DFT results

tetragonal Cs2CuBiCl6 (P4/mmm) by MACE-MPA-0 (machine-learned potential) -> bulk modulus 19 GPa
tetragonal CsLiCoF4 (P4/mmm) by PET-OMat-S (machine-learned potential) (remark: not the ground state) -> bulk modulus 35 GPa
cubic TiSiO4 (F-43m) by PBE -> bulk modulus 112 GPa
monoclinic InB7N8 (Cm) by PET-MAD-S 1.6+D3(BJ) (machine-learned potential) -> bulk modulus 73 GPa
TaNb3N4 (P-6m2) by PET-OMAD-S (machine-learned potential) -> bulk modulus 301 GPa
orthorhombic MgB2Ge2 (Pnnm) by MACE-MPA-0 (machine-learned potential) -> bulk modulus 88 GPa
rock-salt GeSe by r2SCAN -> bulk modulus 64 GPa; vs measured: GeSe (Pnma): bulk modulus = 37.9 GPa
cubic Ca (Im-3m) by PET-MAD-S 1.6 (machine-learned potential) -> bulk modulus 19 GPa; vs measured: Ca (Fm-3m): bulk modulus = 17.5 GPa (298 K)
monoclinic Y3Sc4N7 (C2/m) by PET-OMat-S+D3(BJ) (machine-learned potential) -> bulk modulus 179 GPa
tetragonal LaB12Si (P4/mmm) by SevenNet-l3i5 (machine-learned potential) -> bulk modulus 163 GPa
tetragonal ThCo2Ge2 (P4/nmm) by SevenNet-0 (machine-learned potential) -> bulk modulus 140 GPa
zinc-blende GaAs by PBE -> bulk modulus 62 GPa; vs measured: bulk modulus = 76 GPa (polycrystal, 298 K)
HfZn (Pm-3m) by r2SCAN -> bulk modulus 126 GPa
trigonal Hg3S2Se (P3m1) by PBEsol -> bulk modulus 57 GPa
rhombohedral ordered MgGe0.5Si0.5O3 (R3) by PBE -> bulk modulus 177 GPa
Rb2Cs2PBr (R-3m), on the lattice of Rb2Cs2PCl by PBE -> bulk modulus 10 GPa
orthorhombic Zr2NiAuIn (Cmmm) by PET-OMat-S (machine-learned potential) -> bulk modulus 122 GPa
monoclinic Ni4Hg3Si3 (Pm) by SevenNet-0 (machine-learned potential) (remark: doubtful: it relaxed to a cell whose proportions differ from the given one's by over 8%) -> bulk modulus 72 GPa
MgZnO2 (R-3m) by PBEsol -> bulk modulus 173 GPa
cubic ordered Mg0.75Hg0.25 (Pm-3m), on the lattice of Mg3In by PBE -> bulk modulus 32 GPa
B20 RhSi (P213) by PBEsol -> bulk modulus 247 GPa
AgSn2 (Fm-3m) by LDA -> bulk modulus 74 GPa
cubic Pd2Si (Fm-3m) by SevenNet-0 (machine-learned potential) -> bulk modulus 164 GPa
monoclinic Pb4SnTe5 (C2/m) by GFN1-xTB (tight binding) -> bulk modulus 98 GPa
tetragonal ordered Sc0.5In0.5N (P4/mmm) by PBEsol -> bulk modulus 195 GPa
orthorhombic LiInO2 (Cmmm) by SevenNet-l3i5 (machine-learned potential) -> bulk modulus 70 GPa
trigonal Si5C3Ge2 (P3m1) by SevenNet-l3i5 (machine-learned potential) -> bulk modulus 96 GPa
delta′-NbN (P6_3/mmc) by PET-OMAD-S (machine-learned potential) -> bulk modulus 303 GPa; vs measured: NbN (hexagonal epsilon-NbN, P63/mmc): bulk modulus = 373.3 GPa (ceramic, 300 K, ultrasonic interferometry)
hexagonal CaHgOS (P6_3mc) by LDA -> bulk modulus 75 GPa
Cu2ScAlO4 (P-1), on the lattice of Cu2InAlO4 by SevenNet-0+D3(BJ) (machine-learned potential) -> bulk modulus 125 GPa
cubic HfMn (Pm-3m) by PBEsol (remark: doubtful) -> bulk modulus 170 GPa
fcc Cs by PBEsol -> bulk modulus 2 GPa; vs measured: Cs (bcc, Im-3m): bulk modulus = 2.03 GPa